DFT results

- ordered Mg0.5Zn0.5Al2O4 (#119), Ge incorporated on the Al sublattice (Ge_{Al}), 1 out of 8: PBE calculated largest energy gap near the Fermi level 3.050 eV, calculated HOMO-LUMO gap 0.000 eV
- ordered PbZr0.5Ti0.5O3 (#107): B3LYP calculated largest energy gap near the Fermi level 3.873 eV, calculated HOMO-LUMO gap 3.873 eV
- ordered Ge0.25Si0.75O2 (#65): HSE06@PBE calculated largest energy gap near the Fermi level 5.932 eV, calculated HOMO-LUMO gap 5.932 eV
- ordered Mg0.5Zn0.5O (#65), +1.6% (001) epitaxial strain, {001} in tetragonal indexing: PBE+rVV10L calculated largest energy gap near the Fermi level 1.848 eV, calculated HOMO-LUMO gap 1.848 eV; vs lab value: Mg0.5Zn0.5O (alloy, P63mc): band gap 4.5 eV (film)
- Hf2ZrS3Se3, neutral S-on-Se antisite defect (S_{Se}) (next to 1 Hf and 2 Zr) in a sheet, 27-atom supercell: HSE06 calculated largest energy gap near the Fermi level 1.472 eV, calculated HOMO-LUMO gap 1.472 eV
- Ba2LaNbO6 (#12), neutral O vacancy (V_{O}) (3-fold site), 30-atom supercell: PBE (remark: doubtful: the moment doesn't fit the electron count, so bands are partly filled on this k-mesh) calculated largest energy gap near the Fermi level 2.419 eV, calculated HOMO-LUMO gap 0.000 eV
- hafnium germanate (#65), Sb incorporated on the Ge sublattice (Sb_{Ge}), ε_biaxial = -0.8%, strain plane (010) in the ordered-cell basis, doping level 1/4: TPSS calculated largest energy gap near the Fermi level 1.750 eV, calculated HOMO-LUMO gap 0.000 eV
- ordered In0.5Ga0.5AlO3 (#8), Hg incorporated on the In sublattice (Hg_{In}), 1 out of 4: PBEsol0 calculated largest energy gap near the Fermi level 2.494 eV, calculated HOMO-LUMO gap 1.605 eV, total spin magnetic moment of the cell 1 Bohr magnetons, highest spin magnetic moment among all atomic sites 0.350 Bohr magnetons